formula; space group; functional; volume [Å³ per atom]; experiment
BaSiOS2; P212121; DFT-PBE; 24.7; -
monoclinic PbSnMo2S6; Pc, no. 7; DFT-r2SCAN; 22.2; -
K4Lu6CdO12; P2/m; DFT-HSE06; 15.2; -
trigonal Si6C8N3F15; P3, no. 143; r2SCAN+rVV10; 12.3; -
tetragonal YNi8; I4/mmm, no. 139; DFT-PBE; 12.5; -
tetragonal CoOs3Ir6; P4/nmm, no. 129; DFT-r2SCAN; 13.9; -
rhombohedral Re3AsS3; R-3, no. 148; DFT-r2SCAN; 19.1; -
triclinic PtI3Cl; P-1, no. 2; r2SCAN+rVV10; 33.0; -
Os3As4Te2; Pnnm; r2SCAN+rVV10; 18.9; -
tetragonal barium cobalt orthosilicate; I-4, no. 82; r2SCAN+U; 16.6; -
ZrCl3; P-1; r2SCAN+rVV10; 23.9; ZrCl3 (C2/m): volume 40.84 Å³/atom (diffraction)
rhombohedral MgTiNi2Sb2; R3m, no. 160; DFT-PBE; 18.1; -
triclinic (C4H6O4)(HCl)2; P-1, no. 2; r2SCAN+D4; 11.2; -
cubic LuMnNi4; F-43m, no. 216; DFT-r2SCAN; 13.3; -
tetragonal CaSiB3; P4/mbm, no. 127; DFT-r2SCAN; 12.8; -
cubic LuIn3; Pm-3m, no. 221; DFT-PBE; 24.5; volume 23.59 Å³/atom (diffraction)